DFT results

MoO3 in Cmcm, No. 63 / r2SCAN+rVV10 / atomic volume 12.2 Å3/atom [experiment: MoO3 (Pnma): volume 12.69 Å³/atom (diffraction)]
Sr2PNbO6 in P4/mmm, No. 123 / PBE / atomic volume 12.9 Å3/atom
chalcopyrite AgAlSe2, -1.5% isotropic strain within the (110) plane / HSE06@PBE / calculated min. direct gap 2.153 eV [experiment: unstrained AgAlSe2 (I-42d): band gap 2.7 eV (powder, diffuse reflectance)]
Sr3Ru2O7 in I4/mmm, No. 139, under uniaxial strain of -4.5% in the [110] direction, other dimensions fixed / PBEsol (remark: doubtful) / maximum site-projected spin moment 0.515 Bohr magnetons / strain energy E_s 15.64 meV per atom
ordered Cd0.5Zn0.5O in P3m1, No. 156, +3% isotropic strain within the (0001) plane / PBE / wavenumber of the lowest-lying optical phonon at the Brillouin zone centre (negative if imaginary) 73.35 cm⁻¹
GaZr in P-6m2, on the lattice of HfZr / PBEsol / DOS near E_F (about ±0.2 eV) 1.191 states/eV per atom / average v_F 3.384 10⁵ m/s
Cs2PdCl4 in P4/mmm / PBE / calculated min. direct gap 1.681 eV
SrInSi2 in P4/mmm, No. 123, P = 0.5 GPa / revPBE / atomic volume 23.3 Å3/atom
TiZrO4 in R-3m, at 20 GPa / r2SCAN / lattice constant a 3.455 Å / c lattice constant 33.01 Å / ρ 5.928 g/cm^3 / nearest-neighbor distance averaged over all atoms 2.040 Å / shortest O nearest-neighbour distance 1.940 Å / maximum distance from O to its first-shell neighbors 2.497 Å [experiment: TiZrO4 (orthorhombic, Pbcn) at ambient pressure: density 5.15 g/cm³ (theoretical density from unit cell)]
Sc5InN6 in P2/m / SevenNet-l3i5+D3(BJ) (machine-learned potential) / atomic volume 11.5 Å3/atom
Au2Ga2SeTe3 in Pmm2, No. 25, P = 4.5 GPa / r2SCAN / atomic volume 22.1 Å3/atom
hexagonal InGaO3, +1.5% [0001] uniaxial strain / PBE / atomic volume 12.2 Å3/atom [experiment: unstrained InGaO3 (P63/mmc): volume 11.42 Å³/atom (diffraction)]